DFT results

Calculations on wurtzite indium(III) phosphide (P6_3mc) (-2.4% biaxial strain in the (10-10) plane) with HSE06 yield an atomic volume of 25 Å³/atom. In experiments on unstrained InP (F-43m), the volume is 25.03 Å³/atom (diffraction).

Calculations on cubic MnIrCoSn (F-43m) (-2% uniaxial strain along [110]) with PBEsol yield an atomic volume of 14 Å³/atom.

Calculations on Pb4HgS3Se2 (I4/mmm) with r2SCAN yield an atomic volume of 27 Å³/atom.

With rev-vdW-DF2, we obtain for Zn2CrS4 (Fmm2) an atomic volume of 22 Å³/atom.

Calculations on cubic CsRbNaYCl6 (F-43m) (-1.6% biaxial strain in the (001) plane) with PBEsol yield an atomic volume of 29 Å³/atom.

Calculations on tetragonal lanthanum orthotantalate (LaTaO4) (I4_1/a) (at 15 GPa) with r2SCAN yield an atomic volume of 13 Å³/atom. Measurements on LaTaO4 (Cmc21) at ambient pressure find a volume of 13.63 Å³/atom (diffraction).

Calculations on trigonal VZr2Pt2S10 (P-3m1) with rev-vdW-DF2 yield an atomic volume of 20 Å³/atom.

Calculations on monoclinic IrRuNiSi3 (Pm) with r2SCAN yield an atomic volume of 13 Å³/atom.

Calculations on HfZrO4 (Pc) with SevenNet-0 (machine-learned potential) yield an atomic volume of 12 Å³/atom.

Calculations on orthorhombic La2YMn4Sn4 (Immm) with PET-OMat-S (machine-learned potential) (remark: not the ground state) yield an atomic volume of 23 Å³/atom.

With N12, we obtain for tetragonal Hf3V2C3N2 (I4/mmm) an atomic volume of 10 Å³/atom.

With MACE-MPA-0+D3(BJ) (machine-learned potential), we obtain for orthorhombic carbon dioxide (CO2) (Pnma) (remark: doubtful: it relaxed to a cell whose proportions differ from the given one's by over 8%) an atomic volume of 18 Å³/atom. When CO2 (Pa-3) is measured, the volume is 14.82 Å³/atom (150 K, diffraction).

Calculations on trigonal bismuth triselenide (Bi2Se3) (P31c) with r2SCAN yield an atomic volume of 31 Å³/atom. As measured, Bi2Se3 (R-3m) has a volume of 28.38 Å³/atom (diffraction).

Calculations on InAl2 (I4/mmm) with r2SCAN yield an atomic volume of 19 Å³/atom.

With rMS-RPBEl, we obtain for In6P4AsSb (P3m1) (-2% biaxial strain in the (0001) plane) an atomic volume of 27 Å³/atom.

Calculations on stumpflite (PtSb) with TM yield an atomic volume of 20 Å³/atom. When it is measured, the volume is 20.20 Å³/atom (diffraction).